DFT results

[HSEsol] Co4NiNb [F-43m]: density of states within about 0.2 eV of the Fermi energy = 0.520 states/eV per atom, DOS spin polarization near E_F = -55.25 %, maximum local spin moment = 2.077 Bohr magnetons
[mBEEF] CsCl-type InPd, +0.8% uniaxial strain along [110]: density of states within about 0.2 eV of the Fermi energy = 0.307 states/eV per atom, Fermi-surface average of v_F = 11.20 10⁵ m/s, ΔE vs. the undeformed cell = 0.234 meV/atom, uniaxial stress (tension positive) = 0.802 GPa
[HSE06] Mo5Nb2V [I4/mmm]: density of states within about 0.2 eV of the Fermi energy = 0.393 states/eV per atom
[LDA (VWN)] NbVMo2 [F-43m]: density of states within about 0.2 eV of the Fermi energy = 0.735 states/eV per atom, Fermi-surface average of v_F = 6.306 10⁵ m/s
[PBEsol] FeNbV2 [P4/mmm]: density of states within about 0.2 eV of the Fermi energy = 0.893 states/eV per atom, Fermi-surface average of v_F = 3.495 10⁵ m/s, DOS spin polarization near E_F = 19.83 %, maximum local spin moment = 0.948 Bohr magnetons
[PBEsol] Al3RuCo2 [P4/mmm]: density of states within about 0.2 eV of the Fermi energy = 0.454 states/eV per atom
[HSE06] AuTi3 [P4/mmm]: density of states within about 0.2 eV of the Fermi energy = 0.559 states/eV per atom, Fermi-surface average of v_F = 2.938 10⁵ m/s
[r2SCAN] GaAgNiLa [R3m]: density of states within about 0.2 eV of the Fermi energy = 0.691 states/eV per atom, Fermi-surface average of v_F = 3.796 10⁵ m/s
[r²SCAN+SOC] Ti2CGe [R3m]: density of states within about 0.2 eV of the Fermi energy = 0.430 states/eV per atom, Fermi-surface average of v_F = 4.733 10⁵ m/s
[PBEsol] FeB [Cmcm]: density of states within about 0.2 eV of the Fermi energy = 0.803 states/eV per atom, Fermi-surface average of v_F = 2.489 10⁵ m/s, DOS spin polarization near E_F = -55.85 %, maximum local spin moment = 1.169 Bohr magnetons; vs experiment: FeB (Pnma): ordered moment 1.1 μB (for Fe, 4 K, magnetisation)
[WC] MoRu3Si2 [P4/mmm]: density of states within about 0.2 eV of the Fermi energy = 0.403 states/eV per atom
[HSE06] Mo2TaTi [Pmmm]: density of states within about 0.2 eV of the Fermi energy = 0.942 states/eV per atom, Fermi-surface average of v_F = 5.408 10⁵ m/s, isotropic shear modulus μ (Hill approximation) = 57.62 GPa, E_VRH = 158.7 GPa, Voigt-Reuss-Hill Poisson ratio ν_VRH = 0.377, longitudinal sound velocity v_l (polycrystalline) = 5.196 km/s